Computed values

At the r2SCAN level, InAl₂BS₆ [P3₁, #144] shows a calculated energy gap of 2.5 eV.
At the r2SCAN+U level, Mg₂In₂O₅ [C2/c, #15] (NM calculation) shows a calculated energy gap of 2.6 eV.
At the r2SCANh level, ordered Ba₁.₅Sr₀.₅VWO₆ [R3̄, #148] shows a calculated energy gap of 1.2 eV.
At the HSE06 level, trirutile-type lithium hexafluorotitanate shows a calculated energy gap of 6.8 eV.
At the r2SCAN level, ordered Mg₀.₂₅Hg₀.₇₅Pt [I4/mmm, #139] shows a calculated energy gap of 0.0 eV.
At the HSE06 level, monazite-type calcium selenate shows a calculated energy gap of 4.5 eV.
At the r2SCAN level, MnRuCu₃As [Pmc2₁, #26] shows a calculated energy gap of 0.0 eV.
At the HSE06 level, SrCaSi2F12 [P2] shows a calculated energy gap of 9.9 eV.
According to r2SCAN, ScRh₃O₆ [Pc, #7] has a calculated energy gap of 1.0 eV.
According to r2SCAN+rVV10, CuCoCr₂Te₆ [Imma, #74] has a calculated energy gap of 0.0 eV.
According to HSE06, Y₂Mn₃Se₃Br₆ [R3c, #161] has a calculated energy gap of 2.2 eV.
At the r2SCAN level, Rb₃Ba₇Ni₅Ir₅O₃₀ [P3m1, #156] shows a calculated energy gap of 0.0 eV.
At the HSE06 level, Sr5CaRu3H18 [Imm2] shows a calculated energy gap of 3.7 eV.
At the r2SCAN level, Ba₂PdMoTe₄ [P1, #1] (NM calculation) shows a calculated energy gap of 0.0 eV.
According to r2SCAN+rVV10, Al2TeS5 [P1] has a calculated energy gap of 2.1 eV.
According to HSE06, TcAs₃ [Pnma, #62] has a calculated energy gap of 0.8 eV.
According to r2SCAN, La₂HfO₄ [Cmce, #64] has a calculated energy gap of 1.5 eV.
According to HSE06, ordered Ba₂Te₀.₅S₂.₅ [C2/m, #12] has a calculated energy gap of 0.0 eV.
According to r2SCAN, SrW4Ge [I4/mmm] has a calculated energy gap of 0.0 eV.
According to r2SCAN+rVV10, ordered InAs₀.₂P₀.₈ [P2₁, #4] has a calculated energy gap of 0.9 eV.
According to r2SCAN+rVV10, Y2ZrGeTe6 [Fdd2] has a calculated energy gap of 0.8 eV.
According to G0W0 with spin-orbit coupling, BaCdSnTe₄ [Ama2, #40] has a calculated energy gap of 1.5 eV.
At the r2SCAN+rVV10 level, La₂Co₂S₅ [Pbam, #55] shows a calculated energy gap of 0.5 eV.
According to HSE06, chalcopyrite silver gallium diselenide has a calculated energy gap of 1.4 eV. In the lab, AgGaSe2 (I-42d) shows a band gap of 1.8 eV (chalcopyrite, 298 K).
According to HSE06, SrVO₃ [P4mm, #99] has a calculated energy gap of 1.8 eV.
At the HSE06 level, NaOsO₃ [R3̄, #148] shows a calculated energy gap of 2.3 eV. When NaOsO3 (Pnma) is measured, the band gap is 0.1 eV (extrapolated to 0 K, by optical conductivity).
At the r2SCAN level, Ga₂IrO₅ [P1̄, #2] shows a calculated energy gap of 0.3 eV.
According to r2SCAN+U, LuMnF6 [I4/mmm] has a calculated energy gap of 1.3 eV.
According to B3LYP, delafossite CuTaN2 [R-3m] has a calculated energy gap of 2.0 eV. As measured, it has an optical gap of 1.5 eV (powder, diffuse reflectance).
At the revTPSS level, Mg3Co2 [P4132] shows a calculated energy gap of 0.0 eV.
At the HSE06 level, La₂FeMoO₆ [P2₁/c, #14] shows a calculated energy gap of 1.4 eV. Measurements on LaFe0.5Mo0.5O3 (alloy, orthorhombic perovskite, Pbnm, Pnma) find an optical gap of 2.03 eV (ceramic, 298 K, direct allowed transition, diffuse reflectance).
At the r2SCAN level, Mn₉CoGe₄ [I222, #23] shows a calculated energy gap of 0.0 eV.